Simulation summary

With SevenNet-0 (machine-learned potential), we obtain for Cd2SSe (P-6m2) (-1.2% (0001) biaxial strain) (remark: without LO-TO splitting) a highest zone-center phonon frequency of 220 cm-1.
Calculations on PbSnPAs (R3m) with PBE+D3(BJ) (remark: doubtful) yield a mean electron effective mass of 0.39 m_e.
Calculations on Cd3Y2In3 (P-6m2) with DFT (PBEsol) yield a density of states within about 0.2 eV of the Fermi level of 0.551 states/eV per atom.
With DFT (PBEsol), we obtain for TiWTaC3 (P3m1) a formation energy of -0.53 eV/atom.
With SevenNet-0 (machine-learned potential), we obtain for Co4NiAl5 (P4/m) a bulk modulus of 182 GPa.
With DFT (PBE), we obtain for Pt2GeSi (Pmm2) a volume of 17.4 Å³/atom.
Calculations on Mg5S4Te (R3m) with PET-MAD-S 1.6 (machine-learned potential) yield a shear modulus (Hill average) of 19.44 GPa, a Young's modulus (Hill average) of 51.89 GPa, an elastic constant C11 of 84.26 GPa, an elastic constant C12 of 37.97 GPa, an elastic constant C13 of 34.14 GPa and an elastic constant C33 of 89.34 GPa.
Calculations on Hf2TiTe6 (P-3m1) with AM05 yield a computed band gap of 0.00 eV.
Calculations on Hg2Re2O7 (Fd-3m) with DFT (PBEsol) yield a net magnetic moment of 0.09 μB/atom.
Calculations on GaAl2Sb3 (Imm2) with DFT (PBEsol) yield a volume of 29.1 Å³/atom.
Calculations on MgPbF4 (Pmn21) with DFT-LDA (remark: doubtful) yield a hole mass (harmonic mean over directions) of 2.696 m_e.
Calculations on Nb (niobium) with r2SCAN+D3(BJ) yield a bulk modulus of 183 GPa. As measured, Nb (Im-3m) has a bulk modulus of 171.8 GPa (single crystal, from measured elastic constants).
With r2SCAN+rVV10, we obtain for SiH4 (silane) (Cmcm) a density of states within about 0.2 eV of the Fermi level of 0.117 states/eV per atom.
With DFT (PBE), we obtain for Cu2CdTiS4 (I-42m) (-2.25% (110) biaxial strain) a volume of 20.2 Å³/atom.
Calculations on AuAlSe2 (P3m1) with DFT (PBE) yield a volume of 26.3 Å³/atom.
With DFT (PBEsol), we obtain for B2 lithium auride (remark: doubtful) a lattice constant a of 3.086 Å and a mean distance to the nearest neighbour of 2.672 Å.
With MACE-MPA-0 (machine-learned potential), we obtain for Ba2SnPbO6 (P4/mmm) (P4/mmm ordering, 67% unlike pairs) an energy relative to the Fm-3m order of 2.661 meV/atom.
Calculations on SrCuOS (Pm) (-1% uniaxial strain along [100]) with DFT-LDA yield a longest distance from S to its first shell of neighbours of 2.573 Å and a mean transverse strain of 0.397 %.
With WC, we obtain for NaAgSe (I4/mmm) (remark: doubtful: it includes the strain energy of another functional's geometry) a formation energy of -0.50 eV/atom.
With DFT (PBEsol), we obtain for AlHf2NbO8 (I-4) (remark: doubtful: the cell is unstable against strain in DFT) an elastic constant C11 of 421.9 GPa, an elastic constant C12 of 175.2 GPa, an elastic constant C13 of 115.3 GPa, an elastic constant C33 of 347.7 GPa and an elastic constant C44 of -55.60 GPa.
With HSE06 hybrid DFT, we obtain for CuAlCl4 (cuprous aluminum tetrachloride) (P2/m) (+2.4% strain along the [100] axis, no transverse cell relaxation) a computed band gap of 3.57 eV. Measurements on unstrained CuAlCl4 (P-42c) find an optical gap of 4.39 eV (powder, diffuse reflectance).
Calculations on NaH (sodium hydride) (Fm-3m) (+2.4% strain along the [001] axis, no transverse cell relaxation) with PBE+D3(BJ) yield an energy relative to the unstrained cell of 1.145 meV/atom and a uniaxial stress, positive in tension of 1.168 GPa.
Calculations on TiV4Si3 (I4/mcm) (+1.2% (001) biaxial strain) with DFT-LDA (remark: doubtful: the average over energy may be far from the value at the Fermi level itself, and can even change the other way) yield a density of states within about 0.4 eV of the Fermi level of 0.787 states/eV per atom.
Calculations on PbSi5Ge6 (P3m1) with DFT (PBEsol) yield a volume of 22.6 Å³/atom.
With DFT (PBEsol), we obtain for In2PSb (P-4m2) a bulk modulus of 52 GPa.
Calculations on MnZn3SeTe3 (Amm2) with BLYP yield a mean electron effective mass of 1.23 m_e.
Calculations on SnGeSe2 (R-3m) (+3% (11-20) biaxial strain) with PET-OMat-S (machine-learned potential) yield a volume of 26.2 Å³/atom.
With SevenNet-l3i5 (machine-learned potential), we obtain for Zr2TaNb2N5 (Imm2) a formation energy of -1.25 eV/atom.
With DFT (PBEsol), we obtain for beta-ZrPt (remark: doubtful) a mean Fermi velocity of 5.715 10⁵ m/s.
With DFT-LDA, we obtain for rhombohedral trinickel diselenide (R32) (-1% (0001) biaxial strain) a lowest optical phonon at the zone centre (negative if imaginary) of 160.6 cm⁻¹.
Calculations on L12 Ni3Ge (Pm-3m) with DFT (PBEsol) yield a lattice constant a of 3.526 Å, a density of 9.422 g/cm³ and a mean distance to the nearest neighbour of 2.493 Å. In experiments on it, a = 3.57 Å (ordered Cu3Au type).
With DFT (PBE), we obtain for Hf2Ti2VN5 (I4/mmm) (-1% (001) biaxial strain) a density of states within about 0.2 eV of the Fermi level of 0.463 states/eV per atom.